Computed values

Q: What does vdW-DF-cx give for orthorhombic PbSi2CGe2 (Imm2)?
A: The density of states N(E) averaged over approximately EF ± 0.2 eV is 0.381 states/eV per atom.

Task: estimate the DFT (r2SCAN) result for hexagonal-diamond Ge (P63/mmc) (+3.6% biaxial strain in the (10-10) plane, other dimensions held).
Answer: elastic strain energy 31.10 meV per atom and ⟨σ∥⟩ (tension positive) 5.508 GPa

Task: estimate the DFT-PBEsol result for orthorhombic Ba2TiSnO6 (Amm2) (under uniaxial strain of +1.6% in the [100] direction).
Answer: static dielectric constant 31.0

Task: estimate the DFT (LDA) result for rhombohedral SnGeSi6 (R3m).
Answer: ΔEf 0.07 eV/atom

Q: What does DFT (LDA) give for TiTaSi2 (Pmm2) (on the lattice of TiMoSi2)?
A: The calculated bandgap is 0.00 eV.

Q: What does DFT-PBEsol give for monoclinic AlWMo2 (P2/m)?
A: The density of states N(E) averaged over approximately EF ± 0.2 eV is 0.702 states/eV per atom and the average Fermi velocity is 4.079 10⁵ m/s.

Q: What does PET-MAD-S 1.6+D3(BJ) (machine-learned potential) give for rhombohedral InAl3P4 (R3m) ((10-10) in-plane biaxial strain of +0.75%)?
A: The elastic strain energy is 1.250 meV per atom and the ⟨σ∥⟩ (tension positive) is 1.179 GPa.

Task: estimate the DFT-PBE result for hexagonal GdCo5 (P6/mmm) (under uniaxial strain of -4.5% in the [0001] direction).
Answer: a 5.033 Å, lattice parameter c 3.776 Å, ρ_calc 9.059 g/cm3, average nearest-neighbor distance 2.470 Å, smallest first-neighbour distance of cobalt 2.382 Å and d_max from Co to its first coordination shell 2.516 Å
When unstrained GdCo5 (CaCu5 type, P6/mmm) is measured, the density is 8.828 g/cm³ (X-ray density). When unstrained GdCo5 (P6/mmm) is measured, a = 4.98, c = 3.98 Å.

Q: What does SevenNet-l3i5 (machine-learned potential) give for tetragonal ScAlN2 (P4/mmm)?
A: The Hill-averaged shear modulus GH is 139.4 GPa, the isotropic Young's modulus in the Voigt–Reuss–Hill (VRH) scheme is 344.8 GPa, the second-order elastic constant C11 is 425.4 GPa, the second-order elastic constant C12 is 85.47 GPa, the second-order elastic constant C13 is 150.4 GPa and the second-order elastic constant C33 is 342.5 GPa.

Q: What does RPBE give for orthorhombic La2AlTaO7 (Cmmm) (remark: doubtful)?
A: The hole effective mass mh* harmonically averaged over directions is 1.504 m₀.

Q: What does DFT-PBEsol give for cubic Sr2ZrFeO6 (Fm-3m)?
A: The density of states N(E) averaged over approximately EF ± 0.2 eV is 0.364 states/eV per atom, the spin polarisation near the Fermi level is -100 % and the maximum local spin moment is 1.669 μ_B.

Task: estimate the WC result for tetragonal TaAgAl2 (I4/mmm) (cell parameters taken from TaNiAl2).
Answer: density of states N(E) averaged over approximately EF ± 0.2 eV 1.101 states/eV per atom and average Fermi velocity 2.326 10⁵ m/s

Task: estimate the MACE-MPA-0 (machine-learned potential) result for C15 TaV2 (Fd-3m).
Answer: ΔEf -0.13 eV/atom

Q: What does DFT-PBE give for rhombohedral LaFeO3 (R-3c) (at 4 GPa)?
A: The hole effective mass mh* harmonically averaged over directions is 0.604 m₀ and the maximum local spin moment is 3.882 μ_B.
Experiment gives LaFeO3 (Pnma) at ambient pressure an ordered moment of 3.77 μB (powder, for Fe, time-of-flight neutron diffraction).

Q: What does DFT-PBEsol give for orthorhombic Sc4HfZrO10 (Amm2) ((001) in-plane biaxial strain of -0.5%)?
A: The elastic strain energy is 0.731 meV per atom and the ⟨σ∥⟩ (tension positive) is -1.504 GPa.

Q: What does DFT-PBEsol give for MgRh6P4 (P-6m2)?
A: The a is 6.991 Å, the lattice parameter c is 3.516 Å, the ρ_calc is 8.543 g/cm3 and the average nearest-neighbor distance is 2.404 Å.
Measurements on it find a = 7.029, c = 3.519 Å (diffraction).

Task: estimate the HSE06@PBE result for In3GaSe4 (P3m1) (+1.5% uniaxial strain along [1-100], other dimensions held).
Answer: calculated lowest direct bandgap 0.825 eV

Task: estimate the PET-MAD-S 1.6 (machine-learned potential) result for tetragonal WCrO6 (P4cc).
Answer: atomic volume 12.7 Å³/atom

Task: estimate the PET-OMat-S (machine-learned potential) result for NbNBr (Cmmm).
Answer: lowest optical-branch frequency at the BZ center (negative for an imaginary mode) -228.6 cm-1

Task: estimate the DFT (r2SCAN) result for trigonal CdHgZnS3 (P3m1).
Answer: atomic volume 23.6 Å³/atom

Q: What does HSE06@PBE give for rhombohedral ZnSiO3 (R32) ((0001) in-plane biaxial strain of +2%)?
A: The calculated bandgap is 4.90 eV.

Task: estimate the LAK result for Ta2V2TiC5 (I4/mmm).
Answer: density of states N(E) averaged over approximately EF ± 0.2 eV 0.471 states/eV per atom

Task: estimate the SevenNet-0 (machine-learned potential) result for orthorhombic GeC2O6 (C222) (remark: without LO-TO splitting).
Answer: top zone-centre optical mode 1126 cm-1

Task: estimate the DFT-PBEsol result for monoclinic Ag2CO3 (P2_1/m) ((100) in-plane biaxial strain of +3%).
Answer: d_max from Ag to its first coordination shell 2.429 Å and lattice strain perpendicular to the (100) planes -2.704 %